Calculated properties

Compound & Symmetry & experiment & Functional & Remark & Compression modulus [GPa] \\
\hline
zincblende gallium arsenide & - & bulk modulus = 75.5 GPa (zincblende, 300 K) & GFN1-xTB (tight binding) & - & 56 \\
Rh & Fm-3m & bulk modulus = 276 GPa (fcc, 298 K, annealed) & LDA & - & 318 \\
barium disulfide & C2/c & - & MACE-MPA-0 (machine-learned potential) & - & 34 \\
Cu3TaAs2I2 & Cm & - & PET-OMat-S (machine-learned potential) & - & 24 \\
cubic germanium selenide & - & GeSe (Pnma): bulk modulus = 37.9 GPa & r²SCAN & - & 64 \\
TiNbNi3Al3 & R3m & - & PET-OMat-S (machine-learned potential) & - & 139 \\
zincblende Si0.5Sn0.5 & - & - & GGA-PBEsol & - & 61 \\
Ti2AlN3 & C2/m & - & GGA-PBE & - & 262 \\
ZrVN2 & P4/mmm & - & MACE-MPA-0 (machine-learned potential) & not the ground state & 230 \\
CoNiSn2 & Pnnm & - & PET-OMat-S (machine-learned potential) & - & 112 \\
RuNiGeSi & Pm & - & SevenNet-0 (machine-learned potential) & - & 140 \\
ordered AlP0.5As0.5 & R3m & - & GGA-PBE & - & 75 \\